Calculated properties

compound & space group & experimental value & functional & result \\
\hline
VO$_{2}$(OH)·H$_{2}$O & Pc, monoclinic & - & hybrid DFT (HSE06) & calculated least direct gap 3.76 eV \\
La2InAlO6 & P21/c & - & r2SCANh & calculated least direct gap 5.97 eV; density 6.90 g/cm³; energy above competing phases 39 meV/atom \\
Ca4 S3 Se2 Sn1 & R$\bar{3}$m, rhombohedral & - & DFT (r2SCAN) & calculated least direct gap 2.25 eV \\
K2 O4 Pd1 Zn2 & P4$_{2}$/m, tetragonal & - & hybrid DFT (HSE06) & calculated least direct gap 1.38 eV \\
As4 S36 & C222, orthorhombic & - & hybrid DFT (HSE06) & calculated least direct gap 2.78 eV \\
Cu1 Ge1 O4 Zn1 & P2$_{1}$/c, monoclinic & - & hybrid DFT (HSE06) & calculated least direct gap 3.86 eV; density 5.64 g/cm³; energy above competing phases 56 meV/atom \\
Li2 Na2 S5 Zn3 & R3m, rhombohedral & - & hybrid DFT (HSE06) & calculated least direct gap 3.12 eV \\
Ag1 Ba1 Ge1 K1 Te4 & I222, orthorhombic & - & hybrid DFT (HSE06) & calculated least direct gap 0.66 eV \\
C2 Nb2 O9 & C2/m, monoclinic & - & DFT (r2SCAN) & calculated least direct gap 3.14 eV \\
Ge1 Li3 Se3 & R$\bar{3}$, rhombohedral & - & hybrid DFT (HSE06) & calculated least direct gap 2.60 eV; calculated band gap with spin-orbit coupling 2.57 eV \\
orthorhombic antiperovskite Ba$_{3}$GeO & - & optical gap 0.58 eV (at an unstated temperature, by diffuse reflectance, on a polycrystal), band gap 0.58 eV (orthorhombic inverse perovskite, ceramic, 300 K, diffuse reflectance) & hybrid DFT (HSE06) & calculated least direct gap 0.64 eV; calculated band gap with spin-orbit coupling 0.63 eV \\
Cu2Ti3O7 & P-1 & - & hybrid DFT (HSE06) & calculated least direct gap 2.32 eV \\
Cu2S & P43212 & density 5.93 g/cm³ (tetragonal, quenched high-pressure form, specific gravity); Cu2S (γ (chalcocite), P21/c): smallest direct gap 1.7 eV (film, 300 K, transmission and reflection) & r2SCANh & calculated least direct gap 1.71 eV; density 6.00 g/cm³; energy above competing phases 10 meV/atom \\
Ga1 H1 S1 Si1 & Pnma, orthorhombic & - & hybrid DFT (HSE06) & calculated least direct gap 2.78 eV \\
Ba2 N3 Nb1 & C2/c, monoclinic & - & hybrid DFT (HSE06) & calculated least direct gap 2.97 eV; calculated band gap with spin-orbit coupling 2.95 eV; density 5.65 g/cm³; energy above competing phases -120 meV/atom \\
H1 Sn7 & P$\bar{3}$m1, trigonal & - & hybrid DFT (HSE06) & calculated least direct gap 0.05 eV \\
Ba1 La2 O4 & Fd$\bar{3}$m, cubic & - & hybrid DFT (HSE06) & calculated least direct gap 4.86 eV; calculated band gap with spin-orbit coupling 4.82 eV; density 5.56 g/cm³; energy above competing phases -2 meV/atom \\
pyrochlore-type lanthanum zirconate & - & - & hybrid DFT (HSE06) & calculated least direct gap 5.60 eV \\
2H delafossite copper indium oxide & - & - & hybrid DFT (HSE06) & calculated least direct gap 2.65 eV; density 6.37 g/cm³; energy above competing phases -9 meV/atom \\
olivine-type beryllium aluminum oxide & - & band gap 9.0 eV (single crystal, 300 K, estimate from VUV reflection and luminescence excitation spectra), density 3.76 g/cm³ (chrysoberyl, 298 K) & hybrid DFT (HSE06) & calculated least direct gap 8.38 eV; density 3.72 g/cm³; energy above competing phases -17 meV/atom \\
MgSnO2(OH)2 & Pm & - & hybrid DFT (HSE06) & calculated least direct gap 4.72 eV \\
Be4 Hf1 O7 Pb1 & F$\bar{4}$3m, cubic & - & DFT (r2SCAN) & calculated least direct gap 4.35 eV \\
Mo2SbAs3Te4 & P3m1 & - & hybrid DFT (HSE06) & calculated least direct gap 1.22 eV; calculated band gap with spin-orbit coupling 0.70 eV \\
K2Ti4O9 & C2/m & band gap 3.54 eV (optical absorption edge) & hybrid DFT (HSE06) & calculated least direct gap 4.89 eV \\
Mg6TiO8 & Cmcm & - & hybrid DFT (HSE06) & calculated least direct gap 5.42 eV; density 3.60 g/cm³ \\
plutonium disulfide (PuS$_{2}$) & P$\bar{3}$m1, trigonal & - & r2SCAN+rVV10 & calculated least direct gap 0.72 eV \\
Al1 Ga4 La2 Lu1 O12 & I4$_{1}$/acd, tetragonal & - & hybrid DFT (HSE06) & calculated least direct gap 5.26 eV; calculated band gap with spin-orbit coupling 5.25 eV \\
BaCu4Se3 & P4/mmm & - & hybrid DFT (HSE06) & calculated least direct gap 0.89 eV; calculated band gap with spin-orbit coupling 0.81 eV \\
O4 Tl4 Zr1 & P$\bar{1}$, triclinic & - & hybrid DFT (HSE06) & calculated least direct gap 2.56 eV \\
Zn2SnGeP4 & I-4 & - & hybrid DFT (HSE06) & calculated least direct gap 2.01 eV \\
Tl3NbO4 & Pmn21 & - & hybrid DFT (HSE06) & calculated least direct gap 3.67 eV; density 6.97 g/cm³ \\
Cs2Na2SnSi11As10P2 & Pm & - & hybrid DFT (HSE06) & calculated least direct gap 1.88 eV \\